Computed values

Within MS2, thortveitite (Sc2Si2O7) [C2/m, monoclinic] (remark: doubtful: it includes the strain energy of another functional's geometry) is found to have an E_f of -3.34 eV atom⁻¹. The (11-20) surface plane of rhombohedral AlGaAsSb [R3m, rhombohedral] (8.4 Å thin film) was studied in rSCAN (remark: doubtful: it includes the strain energy of another functional's geometry), where its surface energy per unit area equals 0.58 J m⁻². Within GGA-PBEsol, neutral antisite copper on the aluminum sublattice in chalcopyrite AlCuSe2 (periodic cell with 32 atoms) is found to have a total magnetization of the cell of 0.013 Bohr magnetons and a largest atomic spin magnetic moment of 0.001 Bohr magnetons. A mercury atom occupying a silver lattice site (9-fold site) in hexagonal In6Ag4Rb [P-6m2, hexagonal] (25% Hg-doped) was studied in rev-vdW-DF2, where its electronic density of states near the Fermi level (within about 0.4 eV) equals 0.363 states/eV per atom. Within HSE06@PBE, an ultrathin sheet of WMo3Se6Te2 (remark: doubtful) is found to have an ionization potential of 5.02 eV. Li4SiGeO6 [Cm] was studied in MACE-MPA-0 (machine-learned potential), where its E_f equals -2.39 eV atom⁻¹. Within SevenNet-l3i5+D3(BJ) (machine-learned potential), a bismuth atom occupying a sulfur lattice site in trigonal ordered HfS0.5Se1.5 [P-3m1, trigonal] (1 in every 6 substituted) is found to have an energy of substitution of 3.10 eV. Within GGA-PBE, In2HgS4 thiospinel is found to have a mass density of 5.489 g/cm³, an average nearest-neighbor distance of 2.611 angstrom, a cell length a of 11.06 angstrom and a mean interatomic distance between mercury and its 4 nearest neighbouring atoms of 2.594 angstrom. In the lab, it shows a density of 5.79 g/cm³ (spinel, directly measured density) and a = 10.83 Å (spinel). Within r²SCAN, the (100) surface of Sn3Se2Te [Immm] (8.7 Å film) is found to have an electron affinity (EA) of 3.86 eV. A neutral missing molybdenum atom in hexagonal ordered W0.5Mo0.5S2 [P-6m2, hexagonal] (24-atom simulation cell, with respect to the elemental phases) was studied in PW91 (remark: doubtful: it includes the strain energy of another functional's geometry), where its E_form equals 6.61 eV. Within PBE+D3(BJ), an ultrathin sheet of tetragonal ordered Zn0.25Cd0.75Se [I-42m, tetragonal] (1L) is found to have an electron effective mass m* of 0.34 m_0. Within HSE06@PBE, an ultrathin sheet of monoclinic ordered HfSe0.75S1.25 [Cm, monoclinic] (2L) is found to have an ionization potential of 6.38 eV. The (001) surface plane of wulfenite (MoPbO4) [I4_1/a, tetragonal] (6.2 Å thin film) was studied in PET-OMAD-S (machine-learned potential), where its surface energy per unit area equals 0.23 J m⁻². Within HSE06@PBE, the (111) surface plane of fluorite CdF2 [Fm-3m, cubic] (9.3 Å thin film) is found to have a calculated E_gap of 5.25 eV. In experiments on bulk CdF2 (cubic fluorite, Fm-3m), the band gap is 8.0 eV. trigonal ordered Sn0.75Ge0.25Se2 [P-3m1, trigonal] was studied in DFT-LDA, where its cell volume per atom equals 23.9 Å^3/atom. orthorhombic ZnCdTeSe [Pmm2, orthorhombic] was studied in revPBE, where its cell volume per atom equals 30.3 Å^3/atom. Within PET-MAD-S 1.6 (machine-learned potential), the (11-20) surface of Ga2AlSb3 [P3m1] (4.4 Å film) is found to have a surface energy per unit area of 0.51 J m⁻². Within PBEsol0, the (11-20) surface of SiGe [P-6m2] (5.9 Å film, hydrogen-capped) is found to have an ionization potential of 5.82 eV. β-CsCl was studied in r2SCAN+D3(BJ), where its calculated direct gap E_g,dir equals 5.674 eV. In the lab, CsCl (CsCl type, Pm-3m) shows a band gap of 8.3 eV (mostly low-temperature values). hexagonal MgTe [P6_3mc, hexagonal] was studied in HSE06@PBE, where its calculated direct gap E_g,dir equals 3.255 eV. Experiment gives MgTe (F-43m) a band gap of 3.5 eV (quoted in the Experimental column of Table 1). The (11-20) surface plane of rhombohedral Ti2CN [R-3m, rhombohedral] (4.5 Å thin film) was studied in GGA-PBEsol, where its electron work function equals 3.54 eV. monoclinic MoW2S3Se3 [Cm, monoclinic] was studied in MACE-MPA-0+D3(BJ) (machine-learned potential), where its cell volume per atom equals 19.0 Å^3/atom. rutile GeO2 [P4_2/mnm, tetragonal] was studied in HSE06@PBE, where its calculated E_gap equals 2.98 eV. Experiment gives it a band gap of 4.6 eV (rutile). The (11-20) surface plane of w-BN [P6_3mc, hexagonal] (3.8 Å thin film) was studied in HSE06@PBE, where its electron affinity (EA) equals 3.46 eV. Experimentally, BN (cubic, F-43m) has an electron affinity of -0.3 eV.